Simulation summary

TaVN₂ [P6̄]; SevenNet-0 (machine-learned potential); frequency of the lowest Γ-point optical mode (negative values denote imaginary frequencies): 54.25 cm⁻¹
BiGaO3 [P63/mmc]; SevenNet-l3i5 (machine-learned potential); frequency of the lowest Γ-point optical mode (negative values denote imaginary frequencies): 51.64 cm⁻¹
purple plague (AuAl₂), uniaxially strained by +1% along [111], zero transverse strain; GGA-PBEsol; frequency of the lowest Γ-point optical mode (negative values denote imaginary frequencies): 221.7 cm⁻¹
InLiO [P4/mmm], +0.8% biaxial strain in the (110) plane; DFT-LDA; frequency of the lowest Γ-point optical mode (negative values denote imaginary frequencies): 85.37 cm⁻¹
In₄P₃As [Cm]; GGA-PBEsol; frequency of the lowest Γ-point optical mode (negative values denote imaginary frequencies): 46.88 cm⁻¹
Na2TaNbSe6 [R3]; SevenNet-0 (machine-learned potential); frequency of the lowest Γ-point optical mode (negative values denote imaginary frequencies): 33.13 cm⁻¹
Os [P6₃/mmc], under uniaxial strain of +1% in the [112̄0] direction; GGA-PBEsol; frequency of the lowest Γ-point optical mode (negative values denote imaginary frequencies): 166.4 cm⁻¹
1T-HfSe₂ [P3̄m1], [112̄0], [0001] shear strain component = +0.75%; PBE+D3(BJ); frequency of the lowest Γ-point optical mode (negative values denote imaginary frequencies): 96.77 cm⁻¹
4H-SnS₂; PBE+D3(BJ); frequency of the lowest Γ-point optical mode (negative values denote imaginary frequencies): 31.00 cm⁻¹; average electronic part of the relative permittivity: 7.889; vs lab value: SnS2 (P-3m1): electronic permittivity = 5.7 (along c)
CuPt-ordered InGaAs2 [R3m]; GGA-PBEsol; frequency of the lowest Γ-point optical mode (negative values denote imaginary frequencies): 47.17 cm⁻¹
Zr2NbSiO8 [Cmmm]; SevenNet-l3i5 (machine-learned potential); frequency of the lowest Γ-point optical mode (negative values denote imaginary frequencies): 67.24 cm⁻¹
Ge3Sn [P-6m2]; DFT-LDA; frequency of the lowest Γ-point optical mode (negative values denote imaginary frequencies): 38.86 cm⁻¹
wurtzite GaAs [P6₃mc], +3% equibiaxial strain in (0001), other strain components zero; Tersoff (force field); frequency of the lowest Γ-point optical mode (negative values denote imaginary frequencies): 98.98 cm⁻¹
w-InN; PW91; frequency of the lowest Γ-point optical mode (negative values denote imaginary frequencies): 83.46 cm⁻¹
Co₂PdNi₂ [R3̄m]; EAM (force field); frequency of the lowest Γ-point optical mode (negative values denote imaginary frequencies): 68.04 cm⁻¹
PtNi3GeSi3 [Pm]; PET-OMat-S (machine-learned potential); frequency of the lowest Γ-point optical mode (negative values denote imaginary frequencies): 105.2 cm⁻¹
SrCaCu₂O₄ [P4/mmm]; MACE-MPA-0 (machine-learned potential); frequency of the lowest Γ-point optical mode (negative values denote imaginary frequencies): 92.88 cm⁻¹
Th₂Pd [I4/mcm]; PET-OMat-S (machine-learned potential); frequency of the lowest Γ-point optical mode (negative values denote imaginary frequencies): 37.34 cm⁻¹
GeSi₂ [C2/m]; DFT-LDA; frequency of the lowest Γ-point optical mode (negative values denote imaginary frequencies): 103.6 cm⁻¹
GaS, freestanding sheet; PET-OMat-S (machine-learned potential); frequency of the lowest Γ-point optical mode (negative values denote imaginary frequencies): 67.59 cm⁻¹
Li₂MnCoP₂ [P4̄m2]; PET-OMat-S (machine-learned potential); frequency of the lowest Γ-point optical mode (negative values denote imaginary frequencies): 221.5 cm⁻¹
SnSi3C4 [P-43m], +1% uniaxial strain along [111], other dimensions held; GFN1-xTB (tight binding); frequency of the lowest Γ-point optical mode (negative values denote imaginary frequencies): 187.9 cm⁻¹
PdNiSi [F4̄3m]; GGA-PBE; frequency of the lowest Γ-point optical mode (negative values denote imaginary frequencies): 193.8 cm⁻¹
MgZnO₂ [P3m1], under uniaxial strain of -1.6% in the [112̄0] direction; GGA-PBE; frequency of the lowest Γ-point optical mode (negative values denote imaginary frequencies): 127.8 cm⁻¹; average electronic part of the relative permittivity: 3.758